Simulation summary

Calculations on MgZn3O4 (P3m1) (at 12 GPa) with PBEsol yield a hole mass (harmonic mean over directions) of 0.746 m_e.
Calculations on ScInN2 (P4/mmm) with PBEsol (remark: without LO-TO splitting) yield a highest zone-center phonon of 507 cm⁻¹.
Measurements on CsMgCl3 (P63/mmc) find a = 7.269, c = 6.187 Å (hexagonal, CsNiCl3 type, single crystal, X-ray diffraction) and a density of 3.09 g/cm³ (hexagonal, CsNiCl3 type, single crystal, X-ray density). Calculations on hexagonal perovskite CsMgCl3 with PBE yield a lattice constant a of 7.434 Å, a lattice constant c of 6.261 Å, a density of 2.921 g/cm³, a mean distance to the nearest neighbour of 2.760 Å, a shortest distance from Cl to its first shell of neighbours of 2.520 Å and a longest distance from Cl to its first shell of neighbours of 2.520 Å.
With HSEsol, we obtain for ordered Zr0.5Ti0.5S2 (P-3m1) (remark: doubtful: the step to a band edge, which was taken from another method's bands, may not hold here) a calculated band gap of 0.75 eV.
Calculations on Cs2CdSe2O6 (R-3m) (-0.75% biaxial strain in the (10-10) plane) with PBE yield an electron effective mass of 0.64 electron masses.
With PBE, we obtain for ordered W0.5Mo0.5O3 (P2_1) (biaxially strained by +1% in the (001) plane) (remark: doubtful) an electron effective mass of 0.45 electron masses.
Calculations on perovskite KMgF3 (Pm-3m) (biaxially strained by +2% in the (001) plane) with HSE06@PBE yield a calculated band gap of 9.30 eV.
With optB86b-vdW, we obtain for WTeMoO9 (P-3m1) (P-3m1 order with 100% unlike pairs) (remark: doubtful: it includes the strain energy of another functional's geometry) a formation energy of -1.73 eV per atom.
Experiment gives GaAs (F-43m) a volume of 22.59 Å³/atom (diffraction). With PET-OMAD-S (machine-learned potential), we obtain for SC16 GaAs a volume of 20.9 Å³ per atom.
Calculations on HfSi5N8 (Pm) (constrained to the GeSi5N8 lattice) with GFN1-xTB (tight binding) yield a calculated band gap of 1.89 eV.
With PBEsol, we obtain for ThVB4 (Cmmm) (remark: without LO-TO splitting) a highest zone-center phonon of 909 cm⁻¹.
With PBEsol, we obtain for ordered Ta0.5Nb0.5N (P-6m2) (biaxially strained by -1% in the (0001) plane) a calculated band gap of 0.00 eV.
Calculations on Sc6InN7 (C2/m) with MACE-MPA-0 (machine-learned potential) yield a volume of 11.7 Å³ per atom.
Measurements on unstrained KTaO3 (perovskite, Pm-3m) find a band gap of 3.5 eV (approximate). With HSE06@PBE, we obtain for cubic KTaO3 (-4.5% [111] uniaxial strain, lateral dimensions fixed) a calculated band gap of 3.80 eV.
Calculations on Mg2GeSiN4 (Pc) (+1.5% shear strain between [100] and [010]) with r2SCAN yield a calculated smallest direct gap of 4.276 eV.
Calculations on a nanosheet of NbSSe (uniaxially strained in-plane by +3%, normal to a shortest lattice vector) with GFN1-xTB (tight binding) yield a density of states within about 0.2 eV of the Fermi level of 1.527 states/eV per atom, an energy relative to the unstrained cell of 3.297 meV/atom and a uniaxial stress, positive in tension of 1.094 N/m.
Calculations on Zn3S2Se (P3m1) (biaxially strained by +2.4% in the (11-20) plane) with PBE yield an electron effective mass of 0.13 electron masses.
With PBEsol, we obtain for ordered AlP0.75As0.25 (Cm) a hole mass (harmonic mean over directions) of 0.316 m_e, a shear modulus (Hill average) of 44.11 GPa, a Young's modulus (Hill average) of 112.4 GPa, a Poisson's ratio (Hill average) of 0.275 and a Vickers hardness (empirical estimate) of 6.660 GPa.
With PBE, we obtain for CdHgZn2S4 (P3m1) (-3% biaxial strain in the (0001) plane, other dimensions held) a mean distance to the nearest neighbour of 2.390 Å, a shortest distance from Cd to its first shell of neighbours of 2.488 Å and a longest distance from Cd to its first shell of neighbours of 2.496 Å.
Calculations on ordered Zr0.25Ti0.75Se2 (P-4m2) (biaxially strained by +1% in the (100) plane) with GFN1-xTB (tight binding) yield a density of states within about 0.4 eV of the Fermi level of 0.999 states/eV per atom, an energy relative to the unstrained cell of 1.138 meV/atom and a mean in-plane stress, positive in tension of 0.877 GPa.
Calculations on Na3As-type Li3P (biaxially strained by +2% in the (0001) plane) with PBE+D3 (remark: without LO-TO splitting) yield a highest zone-center phonon of 505 cm⁻¹.
With GFN1-xTB (tight binding), we obtain for AlB5N6 (R32) (biaxially strained by -2% in the (0001) plane) an electron effective mass of 1.19 electron masses.
With HSE06@PBE, we obtain for ordered MoSe0.25Te1.75 (Pm) (biaxially strained by -0.8% in the (001) plane) a calculated band gap of 1.12 eV.
As measured, unstrained TiFe2 (P63/mmc) has a volume of 12.89 Å³/atom (diffraction). Calculations on C14 Laves phase TiFe2 (biaxially strained by -1.6% in the (0001) plane) with EAM (force field) yield a volume of 13.0 Å³ per atom.
Calculations on WHfTe4 (P-6m2) with LDA yield a density of states within about 0.2 eV of the Fermi level of 0.283 states/eV per atom.
Calculations on NbWS4 (P-6m2) with rVV10 yield an elastic constant C33 of 61.20 GPa and an elastic constant C44 of 9.70 GPa.
With GFN1-xTB (tight binding), we obtain for W2MoS9 (Cmmm) (P = 4.5 GPa) a volume of 26.1 Å³ per atom.
Calculations on GeSi2N4 (Pm) (biaxially strained by -3.6% in the (100) plane) with PBEsol yield a calculated smallest direct gap of 4.232 eV.
With PBE, we obtain for Co2AuCu3Sn6 (P312) a density of states within about 0.4 eV of the Fermi level of 0.508 states/eV per atom.
Calculations on Al2CS (R3m) (biaxially strained by -3% in the (0001) plane) with PBE yield a lowest optical phonon at the zone centre (negative if imaginary) of 141.3 cm⁻¹, a mean electronic relative permittivity of 7.021 and a long-wavelength refractive index (mean over directions) of 2.650.
Calculations on CrFeCoSi (F-43m) (at 20 GPa) with PBEsol yield a density of states within about 0.2 eV of the Fermi level of 0.909 states/eV per atom, a mean Fermi velocity of 1.705 10⁵ m/s, a spin polarisation near the Fermi level of -0.15 % and a largest spin moment on one atom of 2.021 μB.
Calculations on a nanosheet of HfSnS2Te2 (uniaxially strained in-plane by +3%, normal to a shortest lattice vector, remaining dimensions unchanged) with RPBE yield a density of states within about 0.2 eV of the Fermi level of 0.260 states/eV per atom.